According to r2SCAN, a (110) slab of diamond (C) (film thickness: 3.8 Å, termination: H) has a computed band gap Eg of 3.21 eV. Experiment gives bulk C (diamond, Fd-3m) a band gap of 5.5 eV (298 K).

According to PBE, the (11-20) surface of ZnSnN2 in P-6m2 (5.5 Å film) has a WF of 4.65 eV. In experiments on ZnSnN2 (Pna21), the work function is 4.04 eV (film, (001) face, UPS).

At the vdW-DF level, a (110) slab of orthorhombic HfSnS4 in Imma (10.3 Å thin film) shows a computed lowest direct band-gap energy E_dir of 1.142 eV.

At the PBE level, a (11-20) slab of trigonal GaAl2PAs2 in P3m1 (7.9 Å thin film) shows a specific surface energy of 0.71 J/m².

At the r2SCAN level, a (100) slab of rutile GeO2 in P42/mnm (13.3 Å thin film) shows a computed lowest direct band-gap energy E_dir of 2.829 eV. Experiment gives bulk GeO2 (rutile, P42/mnm) a band gap of 4.68 eV (10 K, optical absorption).

At the r2SCAN+SOC level, a (100) slab of monoclinic Mo3Ag2 in C2/m (13.6 Å thin film) (remark: doubtful: it includes the strain energy of another functional's geometry) shows a specific surface energy of 2.60 J/m².

At the HSE06@PBE level, a (010) slab of orthorhombic Na3AlGeSe in Ima2 (20.6 Å thin film) shows a VBM depth below vacuum of 2.86 eV.

At the r2SCAN level, a (11-20) slab of rhombohedral TiNbC2 in R-3m (4.6 Å thin film) shows a WF of 3.90 eV.

According to SevenNet-l3i5 (machine-learned potential), monoclinic BaMoAs2O8 in C2/m has a Debye temperature (elastic) of 320.3 K.

At the PBE level, trigonal Co3Al2Fe in P-3m1 (remark: doubtful: it includes the strain energy of another functional's geometry) shows an E_form of -0.43 eV atom⁻¹.

At the PBE level, the (110) surface of LaSO in Cmce (5.4 Å film) shows a nearest-neighbor distance averaged over all atoms of 2.166 Å, a separation of the film's two opposite outermost atomic planes of 4.537 Å and a minimum nearest-neighbour distance of 2.124 Å.

According to r2SCAN, Zn substituting for Ni (10-fold site) in PtNi3Ge2Si2 in Amm2 (1 in 12) (remark: doubtful: it includes the strain energy of another functional's geometry) has an energy of substitution of 1.83 eV.

According to r2SCAN, hexagonal K3B2Ta3O12 in P-62m has a lattice parameter a of 8.814 Å, a lattice parameter c of 3.909 Å, a ρ of 5.516 g cm⁻³, a nearest-neighbor distance averaged over all atoms of 1.842 Å and an avg. distance from Ta to its 6 NNs of 1.979 Å. Experimentally, it has a = 8.782, c = 3.899 Å (single crystal, 298 K, X-ray diffraction) and a density of 5.61 g/cm³ (single crystal, measured density).

According to PBE, a (10-10) slab of rhombohedral HfZrC2 in R-3m (4.7 Å thin film) has a DOS near EF (about ±0.2 eV) of 0.838 states/eV per atom.

According to r2SCAN+D3(BJ), K3NaTeSeO6 in P3 has an effective mass of electrons of 1.31 m₀.

At the PBE level, a (100) slab of tetragonal CuBiOTe in P4/nmm (8.1 Å thin film) shows a VBM depth below vacuum of 3.85 eV.

According to PBE+D4, a (11-20) slab of hexagonal LaCu2 in P6/mmm (10.7 Å thin film) has a WF of 3.38 eV.

According to SevenNet-l3i5 (machine-learned potential), a (100) slab of orthorhombic PtGe2 in Pnnm (11.6 Å thin film) has a specific surface energy of 1.20 J/m².

At the LDA level, Zn substituting for Sb (next to 6 Se) in GeSb2Se2Te2 in R3m (1 in 8) shows a computed occupied-unoccupied gap of 0.000 eV.

At the LDA level, a 2D sheet of rhombohedral GaTe in R3m (3L) (remark: doubtful) shows a VBM depth below vacuum of 4.86 eV. As measured, GaTe (C2/m) has an ionisation energy of 4.95 eV.

According to PET-OMat-S (machine-learned potential), the (11-20) surface of In2BAs3 in P3m1 (4.1 Å film) has a specific surface energy of 0.14 J/m².

At the r2SCAN level, Ni substituting for Ir in IrSi in P213 (1 in 16) shows a lattice parameter a of 4.727 Å, a ⟨dNN⟩ (dopant site, 13-fold coordination) of 2.697 Å and a relative change in volume per atom of -0.832 %.

According to LDA, arsenic incorporated on the sulfur sublattice (next to 3 Zr) in trigonal ZrTiS4 in P-3m1 (1 of 16 replaced) (remark: doubtful) has a cell spin magnetic moment of 0.404 Bohr magnetons and a largest atomic spin magnetic moment of 0.082 Bohr magnetons.

At the PET-OMat-S (machine-learned potential) level, bismuth incorporated on the tin sublattice (next to 4 S and 2 Se) in orthorhombic Sn2S3Se in Ima2 (1 of 8 replaced) shows an energy of substitution of 0.84 eV.

According to PBE+D3(BJ), a (11-20) film of SrCd2Sb2 (about 9 Å thick, with P for the outermost Sb) has an E_vac − E_CBM of 3.16 eV.

According to PBE, phosphorus incorporated on the oxygen sublattice in rhombohedral Zr3O in R-3c (1 of 8 replaced) has a DOS near EF (about ±0.4 eV) of 0.674 states/eV per atom.

According to PBEsol, antimony incorporated on the tin sublattice (site 1 of 2) in tetragonal BeCdSn2P4 in I-4 (1 of 8 replaced) has a computed width of the largest electronic gap close to EF of 0.626 eV and a computed occupied-unoccupied gap of 0.000 eV.

According to PBE, MgSiO3 in C2/m has a mean nearest-neighbour distance of Si of 1.630 Å.

At the PBEsol level, tetragonal Tl2ZnGeSe4 in I-42m shows a lattice parameter a of 7.925 Å and a lattice parameter c of 6.386 Å.

At the PBE level, Li substituting for Mg (site 1 of 3) in Mg7Ti in P-6m2 (1 in 21) shows an energy of substitution of 0.09 eV.

According to LDA, a neutral rhodium vacancy in tetragonal Zr2Rh in I4/mcm (24-site supercell) has a DOS near EF (about ±0.4 eV) of 1.325 states/eV per atom.

According to PBE, tetragonal BP in I-4m2 (with +1.6% equibiaxial strain applied parallel to (001)) has a lattice parameter a of 3.266 Å and a lattice parameter c of 4.515 Å.